Calculated properties

In the lab, Ag2InLa (Fm-3m) shows a = 7.156 Å (diffraction). L21 Ag$_{2}$InLa was studied in r2SCAN, where its lattice parameter a equals 7.201 angstrom, its mass per unit volume equals 8.351 g/cm^3, its average nearest-neighbor distance equals 3.118 angstrom, its shortest In–neighbor distance in the first coordination shell equals 3.118 angstrom and its maximum first-shell In–neighbour separation r$_{max}$ equals 3.118 angstrom.
the gadolinium iron boride Gd$_{2}$Fe$_{17}$B$_{2}$ (space group C2/m, No. 12) was studied in PBE+U, where its lattice parameter a equals 9.692 angstrom, its cell parameter along the b axis equals 8.672 angstrom, its c lattice constant equals 6.516 angstrom and its lattice parameter β (conventional cell) equals 98.50 deg.
the zinc vanadium tantalum oxide Zn$_{2}$V$_{2}$Ta$_{2}$O$_{9}$ (space group P$\bar{3}$c1, No. 165) was studied in PBE+U, where its lattice parameter a equals 5.284 angstrom and its c lattice constant equals 14.49 angstrom.
Within rev-vdW-DF2, Ge$_{7}$Se$_{8}$Sn (space group Cm, No. 8) (-1% [100] uniaxial strain) is found to have a lattice parameter a of 8.756 angstrom, a cell parameter along the b axis of 7.881 angstrom, a c lattice constant of 11.09 angstrom, a mass per unit volume of 5.465 g/cm^3, an average nearest-neighbor distance of 2.599 angstrom and a shortest Sn–neighbor distance in the first coordination shell of 2.800 angstrom.
Within PBE, Bi$_{3}$In$_{3}$SbTl (space group Amm2, No. 38) ((001) in-plane biaxial strain of -1.5%) is found to have a lattice parameter a of 4.894 angstrom, a cell parameter along the b axis of 9.856 angstrom, a c lattice constant of 10.16 angstrom, a mass per unit volume of 8.794 g/cm^3, an average nearest-neighbor distance of 3.155 angstrom and a shortest Sb–neighbor distance in the first coordination shell of 3.178 angstrom.
Within PBEsol, the barium scandium tantalum oxide Ba$_{2}$ScTaO$_{6}$ (space group Pmm2, No. 25) ((010) in-plane biaxial strain of -3%) is found to have a lattice parameter a of 3.961 angstrom, a cell parameter along the b axis of 8.439 angstrom, a c lattice constant of 3.968 angstrom, a mass per unit volume of 7.469 g/cm^3, an average nearest-neighbor distance of 2.135 angstrom and a shortest O–neighbor distance in the first coordination shell of 1.972 angstrom.
Within PBE, the barium aluminum hafnium oxide BaAl$_{2}$HfO$_{6}$ (space group R32, No. 155) (pressure: 6 GPa) is found to have a lattice parameter a of 5.339 angstrom, a c lattice constant of 13.10 angstrom, a mass per unit volume of 7.178 g/cm^3, an average nearest-neighbor distance of 1.993 angstrom, a shortest Ba–neighbor distance in the first coordination shell of 2.494 angstrom and a maximum first-shell Ba–neighbour separation r$_{max}$ of 2.845 angstrom.
Cd$_{3}$S$_{2}$Te (space group Cmc2$_{1}$, No. 36) was studied in r2SCAN, where its lattice parameter a equals 12.97 angstrom, its cell parameter along the b axis equals 7.458 angstrom, its c lattice constant equals 7.041 angstrom, its mass per unit volume equals 5.159 g/cm^3, its average nearest-neighbor distance equals 2.602 angstrom and its shortest Te–neighbor distance in the first coordination shell equals 2.825 angstrom.
Within r2SCAN, GaIn$_{2}$SeTe$_{2}$ (space group Immm, No. 71) is found to have a lattice parameter a of 4.213 angstrom, a cell parameter along the b axis of 6.109 angstrom, a c lattice constant of 12.63 angstrom, a mass per unit volume of 6.473 g/cm^3, an average nearest-neighbor distance of 2.923 angstrom and a shortest Ga–neighbor distance in the first coordination shell of 2.950 angstrom.
Within r2SCAN, an atomically thin sheet of tungsten rhenium selenide WReSe$_{4}$ is found to have a lattice parameter a of 3.303 angstrom, a cell parameter along the b axis of 5.882 angstrom, an average nearest-neighbor distance of 2.522 angstrom, a thickness t measured between outermost atomic centres of 3.698 angstrom, a shortest Re–neighbor distance in the first coordination shell of 2.499 angstrom and a maximum first-shell Re–neighbour separation r$_{max}$ of 2.792 angstrom.
Within PBEsol, AsIn$_{2}$P (space group P3m1, No. 156) is found to have a lattice parameter a of 4.221 angstrom, a c lattice constant of 6.938 angstrom, a mass per unit volume of 5.204 g/cm^3, an average nearest-neighbor distance of 2.572 angstrom, a shortest In–neighbor distance in the first coordination shell of 2.555 angstrom and a maximum first-shell In–neighbour separation r$_{max}$ of 2.638 angstrom.
Within PBEsol, 2H-AlAuO$_{2}$ is found to have a lattice parameter a of 2.906 angstrom, a mass per unit volume of 9.465 g/cm^3, an average nearest-neighbor distance of 1.976 angstrom, a shortest Al–neighbor distance in the first coordination shell of 1.928 angstrom and a maximum first-shell Al–neighbour separation r$_{max}$ of 1.928 angstrom.
Within PBEsol, HfNb4C2N3 (space group R3m) is found to have a lattice parameter a of 3.133 angstrom, a c lattice constant of 38.50 angstrom, a mass per unit volume of 9.379 g/cm^3, an average nearest-neighbor distance of 2.200 angstrom, a shortest N–neighbor distance in the first coordination shell of 2.180 angstrom and a maximum first-shell N–neighbour separation r$_{max}$ of 2.260 angstrom.
Within PBEsol, the magnesium cadmium oxide Mg$_{3}$CdO$_{4}$ (space group Pm$\bar{3}$m, No. 221) is found to have a lattice parameter a of 4.395 angstrom, a mass per unit volume of 4.875 g/cm^3, an average nearest-neighbor distance of 2.198 angstrom, a shortest Cd–neighbor distance in the first coordination shell of 2.198 angstrom and a maximum first-shell Cd–neighbour separation r$_{max}$ of 2.198 angstrom.
Within PBE, the zirconium hafnium silicide Zr$_{3}$Hf$_{5}$Si$_{8}$ (space group Pmm2, No. 25) (pressure: 2 GPa) is found to have a lattice parameter a of 3.897 angstrom, a cell parameter along the b axis of 7.533 angstrom, a c lattice constant of 9.650 angstrom, a mass per unit volume of 8.153 g/cm^3, an average nearest-neighbor distance of 2.715 angstrom and a mean radius of the first coordination shell around the hafnium site of 2.944 angstrom.
When BiOBr (tetragonal, P4/nmm) is measured, the density is 8.082 g/cm³ (288 K). bismuth oxybromide (space group Pnma, No. 62) was studied in r2SCAN, where its lattice parameter a equals 7.400 angstrom, its cell parameter along the b axis equals 3.913 angstrom, its c lattice constant equals 9.299 angstrom, its mass per unit volume equals 7.521 g/cm^3, its average nearest-neighbor distance equals 2.459 angstrom and its shortest Bi–neighbor distance in the first coordination shell equals 2.155 angstrom.
GeS$_{3}$Zn (space group R3m, No. 160) was studied in PBE+D3(BJ), where its lattice parameter a equals 3.558 angstrom, its c lattice constant equals 25.68 angstrom, its mass per unit volume equals 4.143 g/cm^3 and its average nearest-neighbor distance equals 2.371 angstrom.
TiSn2S6 (space group P-3m1) (-0.8% biaxial strain in the (0001) plane) was studied in PBE+D3(BJ), where its lattice parameter a equals 3.549 angstrom, its c lattice constant equals 17.26 angstrom, its mass per unit volume equals 4.212 g/cm^3, its average nearest-neighbor distance equals 2.518 angstrom, its shortest Sn–neighbor distance in the first coordination shell equals 2.550 angstrom and its maximum first-shell Sn–neighbour separation r$_{max}$ equals 2.551 angstrom.
Within PBEsol, intermetallic CoPd (space group Cmmm, No. 65) (-1% [001] uniaxial strain) is found to have a lattice parameter a of 5.264 angstrom, a cell parameter along the b axis of 10.56 angstrom, a c lattice constant of 3.636 angstrom, a mass per unit volume of 10.87 g/cm^3, an average nearest-neighbor distance of 2.520 angstrom and a shortest Co–neighbor distance in the first coordination shell of 2.494 angstrom.
Within r2SCAN+D3(BJ), AlB3N4 (space group Pmm2) is found to have a lattice parameter a of 2.631 angstrom, a cell parameter along the b axis of 6.698 angstrom, a c lattice constant of 4.688 angstrom, a mass per unit volume of 2.320 g/cm^3 and an average nearest-neighbor distance of 1.495 angstrom.
Within PBE, intermetallic Ru$_{2}$Co$_{2}$PtAl$_{5}$ (space group P4mm, No. 99) (+1.2% [001] uniaxial strain) is found to have a lattice parameter a of 2.974 angstrom, a c lattice constant of 14.81 angstrom, a mass per unit volume of 8.241 g/cm^3, an average nearest-neighbor distance of 2.541 angstrom, a shortest Pt–neighbor distance in the first coordination shell of 2.654 angstrom and a maximum first-shell Pt–neighbour separation r$_{max}$ of 3.089 angstrom.
the magnesium zinc oxide MgZnO$_{2}$ (space group P$\bar{4}$m2, No. 115) was studied in PBEsol, where its lattice parameter a equals 3.252 angstrom, its c lattice constant equals 4.482 angstrom, its mass per unit volume equals 4.264 g/cm^3, its average nearest-neighbor distance equals 1.971 angstrom and its shortest Zn nearest-neighbor distance equals 1.982 angstrom.
Ca$_{2}$H$_{3}$O$_{6}$P (space group P$\bar{6}$2m, No. 189) (+2.4% [0001] uniaxial strain) was studied in r2SCAN, where its lattice parameter a equals 6.470 angstrom, its c lattice constant equals 3.498 angstrom, its mass per unit volume equals 2.752 g/cm^3, its average nearest-neighbor distance equals 1.399 angstrom, its shortest P–neighbor distance in the first coordination shell equals 1.475 angstrom and its maximum first-shell P–neighbour separation r$_{max}$ equals 1.475 angstrom.
Within r2SCAN, the tungsten molybdenum oxide W$_{3}$MoO$_{12}$ (space group I4mm, No. 107) (-0.8% [001] uniaxial strain) is found to have a lattice parameter a of 7.521 angstrom, a c lattice constant of 7.900 angstrom, a mass per unit volume of 6.240 g/cm^3, an average nearest-neighbor distance of 1.821 angstrom, a shortest Mo–neighbor distance in the first coordination shell of 1.724 angstrom and a maximum first-shell Mo–neighbour separation r$_{max}$ of 1.895 angstrom.
HfZr2CN2 (space group P3m1) (-3% biaxial strain in the (11-20) plane) was studied in PBE, where its lattice parameter a equals 3.211 angstrom, its c lattice constant equals 7.745 angstrom, its mass per unit volume equals 9.405 g/cm^3, its average nearest-neighbor distance equals 2.230 angstrom, its shortest Hf–neighbor distance in the first coordination shell equals 2.226 angstrom and its maximum first-shell Hf–neighbour separation r$_{max}$ equals 2.313 angstrom.
Within PBE+D3(BJ), Cd$_{2}$GeSe$_{4}$Zn (space group Amm2, No. 38) (pressure: 6 GPa) is found to have a lattice parameter a of 5.429 angstrom, a cell parameter along the b axis of 7.671 angstrom, a c lattice constant of 7.672 angstrom, a mass per unit volume of 7.056 g/cm^3, an average nearest-neighbor distance of 2.709 angstrom and a mean radius of the first coordination shell around the selenium site of 2.712 angstrom.
Within PBE+D3(BJ), GaInSSe (space group P3m1, No. 156) is found to have a lattice parameter a of 3.817 angstrom, a c lattice constant of 16.00 angstrom, a mass per unit volume of 4.861 g/cm^3, an average nearest-neighbor distance of 2.505 angstrom, a shortest Se–neighbor distance in the first coordination shell of 2.493 angstrom and a maximum first-shell Se–neighbour separation r$_{max}$ of 2.611 angstrom.
Within PBE+D3(BJ), S$_{2}$Se$_{2}$SnTi (space group C2/m, No. 12) (+3% [010] uniaxial strain) is found to have a lattice parameter a of 13.05 angstrom, a cell parameter along the b axis of 3.687 angstrom, a c lattice constant of 6.406 angstrom, a mass per unit volume of 4.811 g/cm^3, an average nearest-neighbor distance of 2.536 angstrom and a shortest S–neighbor distance in the first coordination shell of 2.473 angstrom.
Within PBE+D3(BJ), the tantalum tungsten sulfide TaW$_{3}$S$_{8}$ (space group Cm, No. 8) ((100) in-plane biaxial strain of +2%) is found to have a lattice parameter a of 11.93 angstrom, a cell parameter along the b axis of 3.263 angstrom, a c lattice constant of 11.32 angstrom, a mass per unit volume of 7.551 g/cm^3, an average nearest-neighbor distance of 2.422 angstrom and a shortest Ta–neighbor distance in the first coordination shell of 2.449 angstrom.
the tungsten molybdenum nitride WMo$_{2}$N$_{3}$ (space group P$\bar{6}$m2, No. 187) ((11$\bar{2}$0) in-plane biaxial strain of +1%) was studied in r2SCAN, where its lattice parameter a equals 2.865 angstrom, its c lattice constant equals 17.32 angstrom, its mass per unit volume equals 11.37 g/cm^3, its average nearest-neighbor distance equals 2.177 angstrom, its shortest Mo–neighbor distance in the first coordination shell equals 2.173 angstrom and its maximum first-shell Mo–neighbour separation r$_{max}$ equals 2.219 angstrom.
Within r2SCAN, Ca$_{2}$O$_{8}$P$_{2}$Sr (space group R$\bar{3}$m, No. 166) is found to have a lattice parameter a of 5.283 angstrom, a c lattice constant of 19.05 angstrom, a mass per unit volume of 3.870 g/cm^3, an average nearest-neighbor distance of 1.737 angstrom, a shortest O–neighbor distance in the first coordination shell of 1.534 angstrom and a maximum first-shell O–neighbour separation r$_{max}$ of 1.542 angstrom.
CO$_{2}$Ti$_{2}$ (space group I$\bar{4}$m2, No. 119) ((110) in-plane biaxial strain of +2.4%) was studied in PBE+D3(BJ), where its lattice parameter a equals 3.281 angstrom, its c lattice constant equals 11.99 angstrom, its mass per unit volume equals 3.599 g/cm^3, its average nearest-neighbor distance equals 1.883 angstrom, its shortest Ti–neighbor distance in the first coordination shell equals 1.843 angstrom and its maximum first-shell Ti–neighbour separation r$_{max}$ equals 2.044 angstrom.